Experimentally, ZnS (phase not stated) has an ionisation energy of 7.6 eV. At the HSE06@PBE level, the (10-10) surface of wurtzite ZnS (P63mc) (13.1 Å film) shows an ionization potential of 6.79 eV. At the optB88-vdW level, a Br_Te center (site 2 of 2) in Cd6SSe3Te2 (P3m1, trigonal) (sublattice concentration 1/6) (remark: doubtful: it includes the strain energy of another functional's geometry) shows a substitution energy of -0.35 eV. At the DFT (LDA) level, the (1 1 1) face of cuprite (Cu2O) (d_slab = 7.3 Å) (remark: doubtful: it includes the strain energy of another functional's geometry) shows a surface energy of 1.39 J/m². At the DFT (LDA) level, NbSiC2 (P63mc) shows a lattice constant a of 3.181 Å, a lattice constant c of 10.90 Å, a density of 5.041 g/cm³, a mean distance to the nearest neighbour of 1.940 Å and a shortest distance between two atoms of 1.902 Å. At the DFT-PBEsol level, a P_O center (site 1 of 2) in ordered In1.5Ga0.5O3 (R3, rhombohedral) (16.7% P-doped) shows a theoretical widest gap near the Fermi level of 0.515 eV and a theoretical gap between filled and empty levels of 0.000 eV. At the DFT-PBE level, Zr substituting for Hf in HfRh3 (Pm-3m) (1 in 8) shows a lattice constant a of 3.942 Å, a mean distance from the doped site to its 12 nearest neighbours of 2.797 Å and a change in volume per atom of 0.150 %. At the MACE-MPA-0 (machine-learned potential) level, Mg4InSb (R-3m, rhombohedral) shows a lowest optical phonon at the zone centre (negative if imaginary) of 47.63 cm⁻¹. At the DFT-PBEsol level, the (010) surface of InGaAlN3 (Cm) (4.9 Å film) shows a surface energy of 1.92 J/m². At the HSE06@PBE level, the (0 1 0) ordered Ge0.5Si0.5O2 surface (Pc, monoclinic) (d_slab = 21.2 Å) shows an ionization potential of 9.39 eV. At the HSE06@PBE level, the (1 1 1) SrH2 surface (Fm-3m, cubic) (d_slab = 10.2 Å) shows a theoretical band gap of 2.60 eV. According to WC, a neutral Hg_Se center (site 2 of 2) in Hg6SSe2Te3 (P3m1, trigonal) (cell size N_atoms = 36) has a theoretical gap between filled and empty levels of 0.000 eV. At the PBE+D3 level, Li2AgSn2 (I4_1/amd, tetragonal) shows a density of states within about 0.2 eV of the Fermi level of 0.239 states/eV per atom. At the RPBE level, the (010) surface of Ga3P2As (Imm2) (5.9 Å film) shows an electron affinity of 4.73 eV. At the PET-OMAD-S (machine-learned potential) level, Ta2NbC3 (Immm) (remark: without LO-TO splitting) shows a highest zone-center phonon frequency of 652 cm⁻¹. At the DFT-HSE06 level, Bi3Te2Se (P3m1) shows a theoretical widest gap near the Fermi level of 0.398 eV and a theoretical gap between filled and empty levels of 0.398 eV. According to DFT-PBE, the (1 0 0) CoNi2Si6 surface (I4/mmm, tetragonal) (d_slab = 5.7 Å) has a density of states within about 0.2 eV of the Fermi level of 0.488 states/eV per atom. At the optB88-vdW level, HfSn3O8 (C2/m, monoclinic) (remark: doubtful: it includes the strain energy of another functional's geometry) shows a formation energy of -2.39 eV per atom. According to DFT-PBE, the (1 1 0) Ti2PdZn surface (P4mm, tetragonal) (d_slab = 9.0 Å) has a mean distance to the nearest neighbour of 2.636 Å, a distance between the film's outermost nuclei of 7.349 Å and a shortest distance between two atoms of 2.532 Å. According to PBE+D4, a Br_S center in ordered CdTe0.25S0.75 (P-43m, cubic) (sublattice concentration 1/12) has a theoretical widest gap near the Fermi level of 0.685 eV and a theoretical gap between filled and empty levels of 0.000 eV. As measured, bulk Ag2O (Pn-3m) has a band gap of 1.2 eV (300 K). According to DFT-PBEsol, the (1 1 1) cubic Ag2O surface (Pn-3m, cubic) (d_slab = 10.9 Å) has a theoretical band gap of 0.39 eV. According to DFT-PBEsol, a B_Sn center in rutile SnO2 (P4_2/mnm, tetragonal) (sublattice concentration 1/8) has a substitution energy of 2.69 eV. According to DFT-r2SCAN, the (0 1 0) ordered ThSi0.5Ge0.5 surface (Pmc2_1, orthorhombic) (d_slab = 17.6 Å) has a surface energy of 1.52 J/m². Measurements on bulk PbS0.5Se0.5 (alloy, Fm-3m) find a band gap of 0.33 eV (300 K). According to DFT (LDA), the (1 1 0) ordered PbS0.5Se0.5 surface (P4/mmm, tetragonal) (d_slab = 6.0 Å) has a theoretical smallest direct gap of 1.305 eV. At the DFT-PBEsol level, a P_C center (3-fold site) in MoSiC2 (P6_3mc, hexagonal) (6.25% P-doped) shows a lattice constant a of 3.114 Å, a lattice constant c of 11.26 Å, a mean distance from the doped site to its 3 nearest neighbours of 2.168 Å and a change in volume per atom of 2.839 %. At the SCAN level, CsTlTiF6 (P3m1) shows a theoretical band gap of 4.47 eV. According to DFT (LDA), the (11-20) surface of LiPt (P-6m2) (6.9 Å film) has a theoretical band gap of 0.00 eV. According to DFT-PBEsol, Sn substituting for Sb in Al5As4Sb (I-4) (1 in 4) has a theoretical widest gap near the Fermi level of 1.148 eV and a theoretical gap between filled and empty levels of 0.000 eV. In the lab, bulk Sb2S3 (orthorhombic, Pnma) shows a band gap of 1.7 eV (300 K). At the HSEsol level, a sheet of Sb2S3 (R-3m) (1 layer) shows a theoretical band gap of 1.14 eV. According to r²SCAN+rVV10, the (001) surface of Hf2NbN3 (Cmcm) (6.7 Å film) (remark: doubtful: it includes the strain energy of another functional's geometry) has a surface energy of 1.89 J/m². According to DFT-HSE06, the (1 0 0) tapiolite FeTa2O6 surface (d_slab = 4.8 Å) has a net magnetic moment of 0.44 μB per atom. At the DFT-PBEsol level, CsK3Cl2I2 (I4/mmm, tetragonal) shows a density of 2.944 g/cm³, a mean distance to the nearest neighbour of 3.379 Å, a lattice constant a of 6.811 Å, a lattice constant c of 13.98 Å, a mean distance from K to its 6 nearest neighbours of 3.419 Å and a mean distance from Cs to its 6 nearest neighbours of 3.490 Å. According to DFT-PBEsol, the (11-20) Al2CS surface (R3m, rhombohedral) (d_slab = 8.5 Å) has a theoretical band gap of 0.00 eV.